DFT results

Sr2MnFeO6 (space group Fm-3m, cubic) / optB88-vdW (remark: doubtful) / density of states N(E) averaged over approximately E_F ± 0.2 eV 0.283 states/eV per atom / electron spin polarization in an energy window around E_F 22.80 %
PdNi (space group P-6m2, hexagonal) / SevenNet-l3i5 (machine-learned potential) / V/N 13.4 Å³/atom
InGaAlP3 (space group P3m1, trigonal), P3m1 chemical order, 17% hetero-pairs / PBE / formation enthalpy -0.40 eV/atom
TaRuS4 (space group P21/c, monoclinic), at 15 GPa / LDA / density of states N(E) averaged over approximately E_F ± 0.4 eV 0.457 states/eV per atom
delta-WN, +3% biaxial strain parallel to (0001), zero out-of-plane strain / PBEsol / density of states N(E) averaged over approximately E_F ± 0.2 eV 0.525 states/eV per atom / mean Fermi velocity ⟨v_F⟩ 6.821 10⁵ m/s / E_strained − E_unstrained 46.12 meV atom⁻¹ / average of the two in-plane principal stresses (tension taken as positive) 22.93 GPa
Ge13Si (space group R3m, rhombohedral), ε_biax = -1.5% in the (10-10) plane / SevenNet-l3i5 (machine-learned potential) / E_strained − E_unstrained 3.701 meV atom⁻¹ / average of the two in-plane principal stresses (tension taken as positive) -1.718 GPa
CsGaOSe (space group Pmm2, orthorhombic), at 1 GPa / PBEsol / V/N 24.4 Å³/atom
Li4LaNbN4 (space group P2/m) / PBE / theoretical minimum direct band gap 0.962 eV
Hf5ZrCN5 (space group Cm, monoclinic), [001] axis strained uniaxially by -2.4% / r2SCAN / largest Hf–ligand distance in the first coordination shell 2.318 Å / mean lateral strain ε_lat 0.616 %
TiSn4S8Se2 (space group P3m1, trigonal) / PBE+D3(BJ) / ρ 4.650 g cm⁻³ / mean nearest-neighbor separation 2.572 Å / unit-cell edge length a 3.651 Å / c lattice constant 28.99 Å / avg. NN distance at the Ti site (6 neighbors) 2.478 Å
Sc3InN4 (space group P21/m) / PBEsol / directional harmonic mean hole mass ⟨1/m_h*⟩⁻¹ 0.550 m_0
marcasite-type OsP2, [010] axis strained uniaxially by +1.6% / PBE / unit-cell edge length a 5.105 Å / b-axis lattice constant 6.032 Å / c lattice constant 2.947 Å / ρ 9.230 g cm⁻³ / mean nearest-neighbor separation 2.305 Å / minimum first-shell distance around Os 2.387 Å; vs expt.: OsP2 (Pnnm): a = 5.084, b = 5.874, c = 2.904 Å (single crystal, 120 K, single-crystal X-ray diffraction, on the paper's own axes); unstrained OsP2 (loellingite, Pnnm): density = 9.531 g/cm³ (298 K)
SrMgDySbO6 (space group F-43m, cubic) / PBE / theoretical band gap E_g 0.00 eV
PbSnO2 (space group Cmc21), at 1.5 GPa / rVV10 (remark: doubtful: the k-points may have missed a band edge, or a crossing of bands) / average electron effective mass 0.27 m_0
CuSnF6 (space group R-3, rhombohedral), [0001] axis strained uniaxially by +2% / PBEsol / theoretical band gap E_g 0.00 eV
B-Ta2O5, +2.25% biaxial strain parallel to (010), zero out-of-plane strain / HSE06@PBE / theoretical band gap E_g 4.77 eV; vs expt.: unstrained Ta2O5 (orthorhombic): band gap = 4.1 eV